Formula	Symmetry	Functional	Result	experiment
C12H16Br2CuN4O4	No. 14	r2SCAN+rVV10 shifted to the HSE06 gap	absorption threshold for vertical transitions at α = 1 μm⁻¹ 4.82 eV; calculated blueshift of the absorption onset from the bandgap 0.88 eV; absorption threshold for vertical transitions at α = 10 μm⁻¹ 5.50 eV; direct absorption coefficient at 589 nm 0.00 per μm; ideal solar cell efficiency η (thickness L = 0.5 μm, direct absorption) 0.0 %	-
Hf3PtAu2Zn3	No. 189	DFT-r2SCAN	CIELAB lightness 79; colour parameter a* -4; CIE b* 2; chroma in the CIE L*a*b* colour space 4	-
La2Au17	R-3m	DFT-r2SCAN	cell volume per atom 19.8 Å³ per atom	-
C6H18CaN2O7	No. 15	r2SCAN+rVV10 shifted to the HSE06 gap	refractive index n (λ → ∞) 1.55; ion-clamped dielectric constant 2.42; refractive index n (λ = 589 nm) 1.57; long-wavelength Δn 0.111; birefringence at 589 nm 0.117; Abbe number Vd 67	-
RhPtCu	No. 156	DFT-r2SCAN	density of states at the Fermi level with spin-orbit coupling 0.94 per eV per atom; atomisation energy per atom including spin-orbit effects 4.81 eV/atom	-
LaSb5O12	R-3m	DFT-r2SCAN	cell volume per atom 14.2 Å³ per atom	volume 13.96 Å³/atom (293 K, diffraction)
PrCr4Al8	No. 139	DFT-r2SCAN	bulk modulus B0 95 GPa	-
uranium diboride	No. 191	DFT-r2SCAN	formation enthalpy -0.60 eV/atom	formation enthalpy -161.6 kJ/mol (298 K)
Ca2YTaO6	No. 7	DFT-r2SCAN	formation enthalpy -3.46 eV/atom	-
Y2Pt4In3Si	No. 115	DFT-r2SCAN	bare conduction-electron plasma energy Ep 3.95 eV; smallest eigenvalue of the unscreened plasma frequency tensor 2.30 eV; lowest plasmon energy 13.45 eV; −Re(ε)/Im(ε) at a wavelength of 633 nm 0.34; solar absorptance of an opaque sample 41 %; light transmittance τv of a 10 nm layer 32 %	-
IrPTe	No. 61	DFT-r2SCAN	energy separation between the two highest valence bands 0.00 eV	-
La2Cu3AgGa4	No. 115	DFT-r2SCAN	mean La Bader volume 22.2 Å3; mean Cu Bader volume 17.1 Å3; mean Ag Bader volume 20.9 Å3; mean Ga Bader volume 18.3 Å3	-